We ran HSE06 on BeHgMnSe3 (Imm2) (on the lattice of BeHgCdSe3) and found that its largest spin moment on one atom is 4.573 μB.
We ran r2SCAN+rVV10 on Ba4FeCoO6 (C2/m, no. 12) and found that its largest spin moment on one atom is 3.301 μB.
When LiSrCuF6 (P312) is calculated with r2SCAN+D4, the largest spin moment on one atom is 1.238 μB.
We ran PBEsol+SOC on VPb2Br6 (C2/m) (on the lattice of VPb2I6) and found that its largest spin moment on one atom is 2.629 μB and its largest orbital moment on one atom, in size is 0.042 μB.
We ran r2SCAN on Ba2V2Se2OF2 (I4/mmm, no. 139) ([100] axis strained by +1.5%, remaining dimensions unchanged) (remark: not the ground state) and found that its largest spin moment on one atom is 2.384 μB, its energy relative to the unstrained cell is 2.024 meV/atom and its uniaxial stress, positive in tension is 2.192 GPa.
When PbRuTeO6 (P312, no. 149) (under biaxial strain of -1% in the (0001) plane) is calculated with r2SCAN, the largest spin moment on one atom is 1.263 μB, the energy relative to the unstrained cell is 2.549 meV/atom and the mean in-plane stress, positive in tension is -2.860 GPa.
When HfV3O8 (Immm, no. 71) is calculated with HSE06, the largest spin moment on one atom is 0.885 μB.
We ran rev-vdW-DF2 on Fe2Bi2O7 (C2/m, no. 12) and found that its largest spin moment on one atom is 2.350 μB.
In experiments on unstrained Ni2GeO4 (spinel, Fd-3m), the ordered moment is 2.2 μB (for Ni, neutron diffraction). When spinel Ni2GeO4 (under biaxial strain of -2% in the (001) plane) is calculated with mTASK, the largest spin moment on one atom is 1.721 μB.
In experiments on LiMnO2 (Pmmn), the ordered moment is 3.69 μB (for Mn, at 11 K, by neutron diffraction, on a powder). We ran HSE06 on LiMnO2 (P2/c) and found that its largest spin moment on one atom is 3.423 μB.
We ran HISS on NiC2N2SeS (Cm) (+3% uniaxial strain along [010]) and found that its largest spin moment on one atom is 1.630 μB.
We ran DD-r2SCANH on Sr2MnSnO6 (I4/m, no. 87) (+2.4% biaxial strain in (001), no Poisson relaxation) and found that its largest spin moment on one atom is 2.925 μB.
We ran WC on FeO2 (P42nm) (+1.6% uniaxial strain along [100]) and found that its largest spin moment on one atom is 1.422 μB.
We ran r2SCAN on La5YMo2O12 (P1, no. 1) (remark: not the ground state; doubtful: two programs disagree under PBEsol) and found that its largest spin moment on one atom is 1.994 μB.
In the lab, Ba2LaRuO6 (P-1) shows an ordered moment of 1.96 μB (powder, for Ru, neutron diffraction). When Ba2LaRuO6 (R-3, no. 148) is calculated with r2SCAN+rVV10 (remark: not the ground state), the largest spin moment on one atom is 2.088 μB.
We ran PBEsol+U on LaFeF6 (Fm-3m) (+1.6% biaxial strain in the (110) plane, other dimensions held) and found that its largest spin moment on one atom is 4.517 μB.
We ran r2SCAN on VFeF6 (R-3) (-1% biaxial strain in the (0001) plane) and found that its largest spin moment on one atom is 4.098 μB.
We ran MS1 on Sc3VO4Cl4 (Fmm2, no. 42) and found that its largest spin moment on one atom is 1.856 μB.
We ran HISS on CrGeF6 (P-1) (on the lattice of CuGeF6) and found that its largest spin moment on one atom is 3.398 μB.
When LiSrCuCl3F3 (P1, no. 1) is calculated with TM (remark: not the ground state), the largest spin moment on one atom is 0.926 μB.
When FeF4 (Cmmm, no. 65) (uniaxial strain ε = -0.75% along [100]) is calculated with MS0 (remark: not the ground state), the largest spin moment on one atom is 3.292 μB.
We ran OFR2 on SrPbFeTaO6 (F-43m, no. 216) (remark: not the ground state) and found that its largest spin moment on one atom is 4.018 μB.
Experimentally, CuSeO3 (monoclinic, P21/c) at ambient pressure has an ordered moment of 0.73 μB (for Cu, 1.5 K, neutron diffraction). We ran HSE06+D3(BJ) on CuSeO3 (P-1, no. 2) (P = 2 GPa) (remark: not the ground state) and found that its largest spin moment on one atom is 0.754 μB.
We ran HSE06 on Ti2Te (P63/mmc, no. 194) (in the unit cell of Pt2Te) and found that its largest spin moment on one atom is 0.852 μB.